{"compound": "Y2HfTiO7", "space_group": "Cm", "system": "-3% biaxial strain in the (010) plane, other dimensions held", "method": "PBE", "theoretical smallest direct gap [eV]": 4.355}
{"compound": "SnHfMg2O6", "space_group": "P4/mmm", "method": "PBEsol", "theoretical smallest direct gap [eV]": 1.159}
{"compound": "Ag2Na2Cl3Br", "space_group": "Pmm2", "system": "+1.6% biaxial strain in the (001) plane", "method": "PBE0@PBE", "theoretical smallest direct gap [eV]": 4.439}
{"compound": "Ge4NH4Cl", "system": "free-standing 2D crystal", "method": "HSE06@PBE", "theoretical smallest direct gap [eV]": 2.095}
{"compound": "anatase TiO2", "space_group": "I41/amd", "method": "PBE0", "theoretical smallest direct gap [eV]": 4.570, "observed": "smallest direct gap = 3.98 eV (anatase, experiment quoted from earlier work)"}
{"compound": "GeSc2SeTe3", "space_group": "Imm2", "method": "PBEsol", "remark": "doubtful: the gap is so narrow that the bands may be crossed or inverted", "theoretical smallest direct gap [eV]": 0.199}
{"compound": "Zn2MgO3", "space_group": "Cm", "system": "Cm ordered phase, 44% dissimilar pairs", "method": "HSE06@PBE", "theoretical smallest direct gap [eV]": 3.275, "observed": "Zn2MgO3 (alloy, P63mc): band gap = 3.99 eV (film, optical transmission)"}
{"compound": "PbBr2", "space_group": "Cmce", "system": "biaxial ε_∥ = -0.5%, (001) plane", "method": "HSE06", "theoretical smallest direct gap [eV]": 3.297, "observed": "unstrained PbBr2 (Pnma): optical gap = 3.97 eV (8 K, polarized reflectance)"}
{"compound": "monoclinic HfO2", "method": "r2SCAN", "theoretical smallest direct gap [eV]": 4.611, "observed": "smallest direct gap = 5.61 eV (monoclinic, powder, 300 K, diffuse reflectance)"}
{"compound": "Mn2P2S3Se3", "space_group": "Cm", "method": "PBE0", "remark": "doubtful: the step to a band edge, which was taken from another method's bands, may not hold here", "theoretical smallest direct gap [eV]": 3.200}
{"compound": "SnCSi2O8", "space_group": "C2", "method": "LDA", "theoretical smallest direct gap [eV]": 2.788}
{"compound": "NbLi6AsO8", "space_group": "P2", "method": "PBE0@PBE", "theoretical smallest direct gap [eV]": 6.069}
{"compound": "Rb3TiF7", "space_group": "P4/mbm", "method": "rSCAN", "theoretical smallest direct gap [eV]": 3.718}
{"compound": "Ga4Al2P5Sb", "space_group": "Cm", "system": "-0.8% biaxial strain in the (010) plane", "method": "HSE06@PBE", "theoretical smallest direct gap [eV]": 1.438}
{"compound": "PtHfSe4", "space_group": "C2/m", "method": "r²SCAN+rVV10", "theoretical smallest direct gap [eV]": 0.639}
{"compound": "Zn2HgCdS4", "space_group": "P3m1", "system": "at p = 8 GPa", "method": "HSE06@PBE", "theoretical smallest direct gap [eV]": 1.823}
{"compound": "MgSnO2", "space_group": "P4mm", "method": "PBEsol+D3(BJ)", "theoretical smallest direct gap [eV]": 1.858}
{"compound": "GeSe", "system": "free-standing 2D crystal", "method": "PBE", "theoretical smallest direct gap [eV]": 1.130}
{"compound": "Hf2PbBaO6", "space_group": "Pmm2", "method": "PBE0@PBE", "theoretical smallest direct gap [eV]": 5.695}
{"compound": "SnSi4C5", "space_group": "P3m1", "system": "biaxial ε_∥ = +1.6%, (0001) plane", "method": "GW (G0W0@PBE)", "theoretical smallest direct gap [eV]": 3.098}
{"compound": "BiSbSeTe2", "space_group": "R3m", "method": "HSE06", "theoretical smallest direct gap [eV]": 0.235}
{"compound": "Al2Ga2PAs3", "space_group": "R3m", "method": "LAK", "theoretical smallest direct gap [eV]": 1.789}
{"compound": "Mo4S5Te3", "space_group": "Pm", "method": "HSE06@PBE", "theoretical smallest direct gap [eV]": 1.491}
{"compound": "In3Sc4YN8", "space_group": "Pm", "method": "HSE06", "theoretical smallest direct gap [eV]": 2.289}
{"compound": "Zn2CdMgO4", "space_group": "Pmm2", "method": "RPBE", "theoretical smallest direct gap [eV]": 0.924}
{"compound": "AlNbO4", "space_group": "P-4m2", "method": "LAK", "theoretical smallest direct gap [eV]": 2.666}
{"compound": "α-GeTe", "system": "biaxial ε_∥ = -1.5%, (0001) plane", "method": "PBE", "theoretical smallest direct gap [eV]": 0.463}
{"compound": "Ba3HfSn2O9", "space_group": "P4/mmm", "system": "-0.5% uniaxial strain along [110]", "method": "HSE06@PBE", "theoretical smallest direct gap [eV]": 3.537}
{"compound": "Ba2InSbSe5", "space_group": "Cmc21", "system": "+3% biaxial strain in the (001) plane", "method": "LDA", "theoretical smallest direct gap [eV]": 0.985}
{"compound": "Ge3Si", "space_group": "P3m1", "system": "biaxial ε_∥ = -1.5%, (0001) plane", "method": "PBE0", "theoretical smallest direct gap [eV]": 1.748}
{"compound": "SnBaO3", "space_group": "Imma", "system": "under uniaxial strain of -1.6% in the [001] direction", "method": "PBE+D3", "theoretical smallest direct gap [eV]": 0.842, "observed": "unstrained SnBaO3 (cubic perovskite, Pm-3m): smallest direct gap = 3.57 eV (single crystal, 300 K, STEM-EELS)"}
{"compound": "Zn3MgO4", "space_group": "P3m1", "method": "HSE06@PBE", "theoretical smallest direct gap [eV]": 2.989, "observed": "Zn3MgO4 (alloy, P63mc): band gap = 3.83 eV (film, optical absorption)"}